Calculated properties

formula & symmetry & case & functional & remark & V/N [Å3/atom] & experimental value \\
\hline
monoclinic Cr$_3$Se$_4$ & C2/m, No. 12 & +0.8% [010] uniaxial strain & GGA-PBE & - & 20.1 & - \\
rhombohedral magnesium germanium nitride & R3m, No. 160 & P = 5 GPa & GGA-PBEsol & - & 11.6 & - \\
orthorhombic osmium sesquisilicide & Pbcn, No. 60 & biaxially strained by +3% in the (001) plane & GGA-PBEsol & - & 14.5 & unstrained Os2Si3 (Pbcn): volume = 13.74 Å³/atom (diffraction) \\
rhombohedral PbSnSeTe & R3m, No. 160 & - & SevenNet-l3i5 (machine-learned potential) & - & 31.3 & - \\
wurtzite zinc selenide & - & biaxially strained by -1.2% in the (10$\bar{1}$0) plane & PET-OMAD-S (machine-learned potential) & - & 22.1 & unstrained ZnSe (P63mc): volume = 22.39 Å³/atom (diffraction) \\
Ga2NP & R3m & at 6 GPa & BLYP & - & 16.2 & - \\
rhombohedral HfTa$_4$W$_2$C$_7$ & R3m, No. 160 & biaxially strained by +0.75% in the (0001) plane & r²SCAN & - & 11.2 & - \\
CrCo2Ge & Fm-3m & at 8 GPa & GGA-PBEsol & - & 11.0 & - \\
monoclinic MoV$_3$O$_8$ & C2/m, No. 12 & biaxially strained by -0.75% in the (001) plane & r²SCAN & - & 10.1 & - \\
InP & I4/mcm & - & PET-OMat-S (machine-learned potential) & - & 21.5 & InP (F-43m): volume = 25.41 Å³/atom (diffraction) \\
CsGaOS & Pmm2 & - & GGA-PBE & - & 24.3 & - \\
rutile vanadium dioxide & P4$_2$/mnm, No. 136 & magnetic moments reversed on every other (110) plane & GGA-PBEsol & - & 9.6 & VO2 (P42/mnm): volume = 9.77 Å³/atom (diffraction) \\
rhombohedral Pb$_2$Si$_3$C$_3$Sn$_2$ & R3m, No. 160 & - & LDA & - & 17.7 & - \\
tetragonal NaYAsBr & P4/mmm, No. 123 & - & optB88-vdW & - & 25.3 & - \\
alpha-LiAlO2 & R-3m & at 6 GPa & r2SCAN+D3(BJ) & - & 7.7 & LiAlO2 (P41212) at ambient pressure: volume = 10.52 Å³/atom (diffraction) \\
zincblende zinc oxide & - & - & r2SCAN+rVV10 & - & 11.7 & ZnO (P63mc): volume = 11.90 Å³/atom (293 K, diffraction) \\
Ge2BiSbTe5 & R3m & -1.5% biaxial strain in the (0001) plane & LDA & - & 29.0 & - \\
trigonal Se & P3221 & -2% biaxial strain in the (0001) plane & PBE+D3(BJ) & - & 23.7 & unstrained Se (P3221): volume = 27.10 Å³/atom (diffraction) \\
trigonal ordered Ga$_{0.75}$Al$_{0.25}$As & P3m1, No. 156 & - & GFN1-xTB (tight binding) & - & 23.4 & - \\
cubic phosphorus trioxide & Fd$\bar{3}$m, No. 227 & - & SevenNet-l3i5+D3(BJ) (machine-learned potential) & - & 17.2 & P2O3 (P21/m): volume = 16.60 Å³/atom (diffraction) \\
orthorhombic ordered Sn$_{0.5}$Ge$_{0.25}$Si$_{0.25}$ & Pmm2, No. 25 & biaxially strained by +1.5% in the (100) plane & PET-OMAD-S (machine-learned potential) & - & 28.0 & - \\
hexagonal CrNbS$_4$ & P$\bar{6}$m2, No. 187 & biaxially strained by -1.2% in the (0001) plane & r2SCAN+rVV10 & doubtful & 17.6 & - \\
NaBiHf2O6 & P4mm & - & MACE-MPA-0+D3(BJ) (machine-learned potential) & - & 14.1 & - \\
TiZr2O6 & Immm & at 10 GPa & LDA & - & 9.7 & - \\
cubic SrVO$_3$ & Pm$\bar{3}$m, No. 221 & - & PET-OMat-S (machine-learned potential) & - & 12.0 & volume = 11.35 Å³/atom (diffraction) \\
Al2AsP & R3m & - & GFN1-xTB (tight binding) & - & 21.5 & - \\
Sn3ZnO4 & Pmm2 & Pmm2 order with 45% unlike pairs & SevenNet-0+D3(BJ) (machine-learned potential) & doubtful: it relaxed to a cell whose proportions differ from the given one's by over 8% & 16.0 & - \\
monoclinic PbIn$_9$ & C2, No. 5 & - & r²SCAN & - & 27.0 & - \\
rhombohedral ordered Ga$_{0.5}$Al$_{0.5}$Sb & R3m, No. 160 & - & GGA-PBE & - & 30.4 & - \\
orthorhombic germanium disulfide & Ibam, No. 72 & biaxially strained by -2.4% in the (001) plane & r2SCAN+D3(BJ) & - & 24.6 & unstrained GeS2 (I-42d): volume = 22.88 Å³/atom (diffraction) \\
BaReO3 & Pm-3m & +0.5% biaxial strain in the (111) plane & MACE-MPA-0 (machine-learned potential) & - & 13.5 & - \\
trigonal In$_4$PAsSb$_2$ & P3m1, No. 156 & biaxially strained by -2.25% in the (0001) plane & RPBE & - & 32.2 & - \\